Simulation summary

Compound; Space group; Case; observed; Theory; Remark; Result
trigonal TiAu2F6; P-31m; -; -; PBEsol; -; atomic volume 14 Å3/atom
tetragonal GaCd2NaSe4; I-42m; -; -; r²SCAN+D3(BJ); -; static dielectric constant ε_0 9
monoclinic CaP2N4; Cc; -; -; LDA; doubtful: it includes the strain energy of another functional's geometry; E_form -1.1 eV per atom
rhombohedral ordered NbGe0.5Sn0.5; R-3m; constrained to the Pb2GeSn lattice; -; r2SCAN; -; density of electronic states g(E) within roughly 0.2 eV on either side of the Fermi level 1.205 states/eV per atom
orthorhombic ZnCoZr; Cmcm; -1.6% [001] uniaxial strain; -; MACE-MPA-0 (machine-learned potential); -; "strain-induced change in total energy 1.993 meV per atom; uniaxial stress (tension positive) -2.617 GPa"
AuCuGa2Se4; I-4; on the lattice of AuCuIn2Se4; -; PBEsol; -; theoretical band gap E_g 0.0 eV
rhombohedral Al4InN2P3; R3m; (10-10) in-plane biaxial strain of +3%, no out-of-plane cell relaxation; -; SevenNet-l3i5 (machine-learned potential); without LO-TO splitting; highest optical phonon frequency at Γ 638 cm⁻¹
CrIr; P4/mmm; -; -; PET-OMat-S (machine-learned potential); -; ω_max(Γ) of the simulation cell 229.0 cm⁻¹
CsTlIn2I4; P2/m; -; -; AM05; -; atomic volume 46 Å3/atom
monoclinic Si2C3; C2/m; -; -; HSE12; -; theoretical band gap E_g 2.0 eV
RuCuAl; Fmmm; -; -; r²SCAN+rVV10; -; atomic volume 13 Å3/atom
orthorhombic Li2Na2Cs4TeSe3; Fmm2; -; -; HSE06; -; "unit cell dimension a 9.893 Å; cell parameter along the b axis 9.987 Å; unit cell dimension c 16.28 Å; crystallographic density D_x 3.948 g cm⁻³; mean NN distance 3.131 Å; d_min(Se–first shell) 2.782 Å"
tetragonal AgKO; P4/nmm; -; -; SevenNet-l3i5 (machine-learned potential); -; softest optical mode frequency at q = 0 (negative if unstable) -66.64 cm⁻¹
orthorhombic ordered Sn0.125Si0.875; Pmm2; 0.5 GPa; -; LDA; -; theoretical smallest valence-to-conduction band gap at the same k-point 0.310 eV
rhombohedral GaIn3Se3S; R3m; shear strain of +3% between the [1-100] and [0001] directions; -; rVV10; -; "strain-induced change in total energy 0.666 meV per atom; shear stress τ 0.232 GPa"
famatinite Cu3SbS4; -; -; thermal conductivity 2.7 W/(m K) (300 K), thermal conductivity 3.4 W/(m K) (polycrystal, 98% dense, 300 K, laser flash); PBEsol; -; "softest optical mode frequency at q = 0 (negative if unstable) 75.32 cm⁻¹; average κ_L at 300 K 7.527 W/m-K; in-plane (⊥ c) lattice thermal conductivity at 300 K 8.000 W/m-K; lattice thermal conductivity in the c direction at 300 K 6.581 W/m-K; directionally averaged lattice thermal conductivity at 300 K without isotope scattering 7.605 W/m-K"